[GGA-PBEsol] ordered NaBr0.75Cl0.25 (space group Amm2, no. 38) (remark: doubtful: the cell and its end members may not have kept one structure): NaBr–NaCl mixing energy (P42/mnm endmembers as reference) = 1.831 meV/atom
[GGA-PBEsol] Au3CaSi6Sr2 (space group C2/m, no. 12): density ρ = 6.521 g/cc, mean nearest-neighbour (NN) spacing = 2.661 Å, unit-cell edge length a = 7.113 Å, c = 6.107 Å, β angle of the conventional unit cell = 113.6 degrees, Au-site bond length averaged over the 6 nearest neighbours = 2.533 Å
[HSE] K5ClI4 (space group Immm): E_form = -1.76 eV atom⁻¹
[HSE] AlIrTiW (space group F-43m, no. 216), using the NbIrTiAl cell parameters (remark: without LO-TO splitting): maximum zone-center phonon frequency (no LO-TO splitting) = 308 cm-1
[r²SCAN] Pb2S3Sr (space group Immm, no. 71): E_form = -1.29 eV atom⁻¹
[GGA-PBEsol] LuLaO2 (space group R-3m): room-temperature resistivity = 14.8 μΩ·cm
[PBEsol+D3] KRbS (space group P42/mmc, no. 131): reciprocal of the direction-averaged inverse hole effective mass = 2.268 m_e
[PET-OMat-S (machine-learned potential)] BrCl4IRb2Th (space group Cm, no. 8), using the Cs2ThCl4IBr cell parameters: lowest optical phonon frequency at Γ (imaginary shown as negative) = 11.06 cm-1
[r²SCAN] O7Si2SrZr (space group C2, no. 5), +1% isotropic strain within the (001) plane: volume per atom = 13.0 Å³ per atom [measured: unstrained O7Si2SrZr (P21/c): volume = 13.28 Å³/atom (295 K, diffraction)]
[GGA-PBEsol] Mg3NTl (space group Pm-3m, no. 221): volume per atom = 16.5 Å³ per atom
[EAM (force field)] Cu4Ti3 (space group I4/mmm, no. 139), +1% isotropic strain within the (001) plane (remark: without LO-TO splitting): maximum zone-center phonon frequency (no LO-TO splitting) = 273 cm-1
[GGA-PBEsol] Cr3Ru4V (space group Im-3m, no. 229): density ρ = 9.855 g/cc, mean nearest-neighbour (NN) spacing = 2.557 Å, unit-cell edge length a = 5.906 Å, average bond length from V to its 8 closest atoms = 2.557 Å, average bond length from Cr to its 8 closest atoms = 2.557 Å
[TM] O4SiSr2 (space group I4/mmm, no. 139): E_form = -2.98 eV atom⁻¹ [measured: O4SiSr2 (orthorhombic, Pnma): formation enthalpy = -2305 kJ/mol (298 K)]
[HSE] ordered Sr1.5Ca0.5SnO4 (space group Pm, no. 6): volume per atom = 14.3 Å³ per atom
[GGA-PBEsol] AgAlGa2Y (space group I-4m2, no. 119) (remark: without LO-TO splitting): maximum zone-center phonon frequency (no LO-TO splitting) = 276 cm-1
[rev-vdW-DF2] AuCuO2 (space group R-3m, no. 166): density of states N(E) averaged over approximately EF ± 0.2 eV = 0.492 states/eV per atom, average vF = 3.258 10⁵ m/s